Calculated properties

formula & space group & system & method & remark & result & lab value \\
\hline
Mg$_{4}$S$_{2}$SeTe & P3m1, trigonal & - & hybrid DFT (HSE06) & - & calculated lowest direct bandgap 2.310 eV & - \\
Mo$_{2}$S$_{3}$Se & P$\bar{6}$m2, hexagonal & niobium atom occupying a molybdenum lattice site (site 1 of 3), 1 in 12 & MACE-MPA-0+D3(BJ) (machine-learned potential) & - & substitution energy E$_{sub}$ -0.41 eV & - \\
NaYPd10 & P6/mmm & neutral Pd vacancy (8-fold site), 36-atom cell, from the pure elements & DFT (PBEsol) & - & defect formation energy 1.33 eV & - \\
CuSn3O4 & P4mm & - & rev-vdW-DF2 & - & average DOS within approximately ±0.4 eV of the Fermi level 0.200 states/eV per atom & - \\
LiF$_{2}$H & R$\bar{3}$m, rhombohedral & neutral vacant fluorine site, under -2% of biaxial strain in the (0001) plane (on the ordered crystal's own axes), 32-atom cell & r2SCAN+D3(BJ) & - & total magnetic moment per cell 1 Bohr magnetons; maximum site-projected spin moment 0.222 Bohr magnetons & - \\
R-phase BiFeO$_{3}$ & - & neutral vacant iron site, 30-atom cell & DFT (PBE) & - & total magnetic moment per cell 0.000 Bohr magnetons; maximum site-projected spin moment 3.548 Bohr magnetons & - \\
HfWC(11$\bar{2}$0) surface & P3m1, trigonal & 4.6 Å film & DFT (PBEsol) & - & average DOS within approximately ±0.2 eV of the Fermi level 0.586 states/eV per atom & - \\
In$_{4}$GaP$_{2}$As$_{3}$ & Imm2, orthorhombic & - & DFT (PBE) & without LO-TO splitting & top zone-centre optical mode 305 cm⁻¹ & - \\
Mo$_{4}$SSe$_{7}$ & P3m1, trigonal & - & r2SCAN+rVV10 & - & unit cell dimension a 3.288 Å; unit-cell parameter c 26.02 Å & - \\
Ga$_{3}$Al$_{2}$As$_{3}$P$_{2}$ & Cm, monoclinic & - & DFT (LDA) & - & avg. distance from P to its 4 NNs 2.357 Å; avg. distance from As to its 4 NNs 2.428 Å & - \\
SnSi$_{4}$Ge$_{5}$ & Cm, monoclinic & antimony atom occupying a silicon lattice site (site 1 of 4), 1 in 12 & LAK & - & calculated maximum gap around the Fermi energy 0.825 eV; calculated occupied-unoccupied gap 0.000 eV & - \\
HfSnO$_{4}$(1 0 0) surface & Cmmm, orthorhombic & 10.1 Å film & DFT (r2SCAN) & - & IP 7.54 eV & - \\
Mg3Sb2 & P-3m1 & Li substituting for Mg (7-fold site), 1 in 18 & DFT (PBEsol) & - & substitution energy E$_{sub}$ 0.04 eV & - \\
2H-GaS & - & 2D slab, 2 layers & HSE06@PBE & - & IP 6.47 eV & GaS (P63/mmc): ionisation energy 6.5 eV \\
InAlPSb & P3m1 & Cd substituting for In, 1 in 9 & DFT (PBE) & - & substitution energy E$_{sub}$ -0.03 eV & - \\
rhombohedral BN & - & 2D slab, 1 layer & DFT (LDA) & - & formation energy per atom -1.51 eV atom⁻¹ & - \\
TiSn$_{2}$S$_{4}$Se$_{2}$ & P3m1, trigonal & neutral native titanium interstitial, 36-atom cell, from the pure elements & DFT (LDA) & doubtful: it includes the strain energy of another functional's geometry & defect formation energy -2.31 eV & - \\
W3MoS4Te4 & Pm & neutral S vacancy (site 4 of 4), 24-atom cell & r2SCAN+D3(BJ) & doubtful & average DOS within approximately ±0.4 eV of the Fermi level 0.305 states/eV per atom & - \\
molybdenite (MoS$_{2}$) & P6$_{3}$/mmc, hexagonal & tungsten atom occupying a molybdenum lattice site, 1 in 8 & PET-OMat-S+D3(BJ) (machine-learned potential) & - & substitution energy E$_{sub}$ 0.18 eV & - \\
La$_{4}$N$_{2}$S$_{3}$(1 0 0) surface & Pnnm, orthorhombic & 10.2 Å film & r2SCAN+D3(BJ) & - & electron affinity (EA) 3.18 eV & - \\
wurtzite GaN(10$\bar{1}$0) surface & - & 8.4 Å film & DFT (PBE) & - & electron affinity (EA) 4.17 eV & electron affinity 4.06 eV ((10-10) face, scanning tunnelling spectroscopy in vacuum) \\
Sn3SiGe4 & P3m1 & neutral Sn vacancy (site 1 of 3), 32-atom cell & DFT (PBE) & - & average DOS within approximately ±0.4 eV of the Fermi level 0.246 states/eV per atom & - \\
NaMoO$_{2}$(11$\bar{2}$0) surface & R$\bar{3}$m, rhombohedral & 5.6 Å film & DFT (PBEsol) & doubtful: the gap is so narrow that the bands may be crossed or inverted & calculated band-gap energy 0.07 eV & - \\
baddeleyite-type HfO$_{2}$ & - & lanthanum atom occupying a hafnium lattice site, 1 in 8 & DFT (PBEsol) & - & total magnetic moment per cell 0.999 Bohr magnetons; maximum site-projected spin moment 0.095 Bohr magnetons & - \\
MnPdTe$_{2}$(10$\bar{1}$0) surface & P$\bar{3}$m1, trigonal & 3.6 Å film & DFT (PBEsol) & - & avg. NN distance r$_{NN}$ 2.740 Å; slab thickness d between the centres of the outermost atoms 2.265 Å; smallest interatomic separation 2.719 Å & - \\
LiBiI$_{4}$(1 1 0) surface & Imma, orthorhombic & 9.4 Å film & DFT (PBEsol) & - & IP 5.90 eV & - \\
ZrTiN$_{2}$ & R$\bar{3}$m, rhombohedral & neutral titanium-on-zirconium antisite, 32-atom cell & DFT (PBEsol) & - & mean outward displacement of first-shell atoms from the defect site -0.061 Å; largest displacement of a host atom 0.066 Å & - \\
K$_{5}$BaSrSb$_{3}$ & I$\bar{4}$m2, tetragonal & - & DFT (LDA) & doubtful: it includes the strain energy of another functional's geometry & energy of mixing ΔE$_{mix}$ (reference states: K$_{5}$Sr$_{2}$Sb$_{3}$ and K$_{5}$Ba$_{2}$Sb$_{3}$, both in space group I4/mmm) 4.563 meV/atom & - \\
HfZrO$_{4}$(0 1 0) surface & P2$_{1}$/c, monoclinic & 7.3 Å film & DFT (LDA) & - & electron affinity (EA) 4.12 eV & - \\
SnGeSeTe & Pmc21 & - & rev-vdW-DF2 & - & formation energy per atom -0.22 eV atom⁻¹ & - \\
NbP & I4$_{1}$md, tetragonal & - & optB88-vdW & - & calculated band-gap energy 0.00 eV & band gap 0 eV (a metal, no gap) \\
SiC$_{2}$(11$\bar{2}$0) surface & P$\bar{3}$m1, trigonal & 8.7 Å film & rev-vdW-DF2 & - & calculated band-gap energy 0.00 eV & - \\